tetragonal thallium indium ditelluride (space group I4/mcm, no. 140), P = 3 GPa by HSE06 hybrid DFT → volume per atom 30.5 Å^3/atom [experimental value: TlInTe2 (I4/mcm) at ambient pressure: volume 32.28 Å³/atom (diffraction)]
InNiRhCd (space group F-43m, no. 216) by HSE06 hybrid DFT → computed VBM–CBM gap 0.00 eV
Zn2HgMg2Se5 (space group I-4m2, no. 119) by r2SCAN meta-GGA → CBM effective mass 0.15 mₑ
MgCdO2 (space group R-3m), +1.6% biaxial strain in the (0001) plane by r2SCAN meta-GGA → lowest q = 0 optical phonon frequency ν_opt (minus sign if imaginary) 159.8 cm^-1, mean κ_lat (T = 300 K) 7.343 W/(m K), basal-plane (⊥ c) lattice thermal conductivity at T = 300 K 7.391 W/(m K), lattice thermal conductivity κ_L along c at 300 K 7.247 W/(m K), direction-averaged lattice contribution to the thermal conductivity at 300 K with every element isotopically pure 7.502 W/(m K)
TiTaSi2P2 (space group P4mm, no. 99) by DFT (PBEsol) → volume per atom 14.6 Å^3/atom
FeSi (iron monosilicide) (space group Pm-3m, no. 221), (110)-plane biaxial strain: +2% by HSE06 hybrid DFT → lowest q = 0 optical phonon frequency ν_opt (minus sign if imaginary) 260.7 cm^-1
Sc4Ga3Si5 (space group Cm) by WC (remark: doubtful: it includes the strain energy of another functional's geometry) → formation enthalpy -0.52 eV atom⁻¹
TiZrMg2O6 (space group C2/m, no. 12) by DFT (PBEsol) → formation enthalpy -2.98 eV atom⁻¹